Calculated properties

[vdW-DF] AgCuLa2 [R3m]: N(E) within ~0.2 eV of EF = 1.401 states/eV per atom, avg. Fermi velocity vF = 1.766 10⁵ m/s
[r2SCAN] ordered In0.2Ga0.8As0.8Sb0.2 [Imm2]: calculated E_gap = 0.30 eV
[r2SCAN+D3(BJ)-ATM] Al2O6W [P-31m] (remark: without LO-TO splitting): highest Γ-point phonon frequency = 884 cm^-1
[r2SCAN+D3(BJ)] Se3Zr [P2_1/m], ε_biax = -3% in the (001) plane: lattice parameter along the a axis = 5.265 Å, unit cell dimension b = 3.646 Å, c-axis length = 9.618 Å, D_calc = 5.950 g/cm3, mean distance to the closest neighbouring atom = 2.535 Å, d_min(Zr–first shell) = 2.719 Å; vs experimental value: Se3Zr (P21/m): a = 5.411, b = 3.749, c = 9.44 Å (on the paper's own axes)
[PET-OMAD-S (machine-learned potential)] VPtAl2 [P4/mmm]: G_VRH = 73.25 GPa, polycrystalline Young's modulus (Hill) = 191.7 GPa, single-crystal elastic constant C11 = 254.4 GPa, single-crystal elastic constant C12 = 115.9 GPa, single-crystal elastic constant C13 = 134.8 GPa, single-crystal elastic constant C33 = 222.4 GPa
[WC] orthorhombic CaO3Zr [Pnma]: calculated E_gap = 3.99 eV
[MACE-MPA-0 (machine-learned potential)] ordered Ti3In0.5Ga0.5 [P-6m2]: formation enthalpy = -0.22 eV per atom
[CHGNet 0.3.0 (machine-learned potential)] ZrHfC2 [R3m]: lowest zone-centre optic mode frequency (negative when imaginary) = 31.61 cm^-1
[HISS] ordered HgS0.5Se0.25Te0.25 [Cm]: atomic volume = 28.4 A^3/atom
[LDA] GeF4 [I-43m], at 2 GPa: calculated smallest valence-to-conduction band gap at the same k-point = 4.680 eV
[GFN1-xTB (tight binding)] CSi2Sn5 [P3m1], pressurized to 4 GPa: atomic volume = 23.4 A^3/atom
[PBEsol] MgOSc2Zr [P4/mmm]: formation enthalpy = -1.24 eV per atom
[EAM (force field)] W5Ti3 [P-4m2]: lowest zone-centre optic mode frequency (negative when imaginary) = 115.3 cm^-1
[optB88-vdW] La2Rh [R-3m], ε_biax = -2.4% in the (0001) plane: calculated E_gap = 0.00 eV
[LDA] Ba3CaTe4 [Cmmm], +1% biaxial strain in the (001) plane: atomic volume = 38.4 A^3/atom
[LDA] GaLiMgO3 [Imm2], lattice parameters set to LiMgInO3 values: calculated smallest valence-to-conduction band gap at the same k-point = 2.412 eV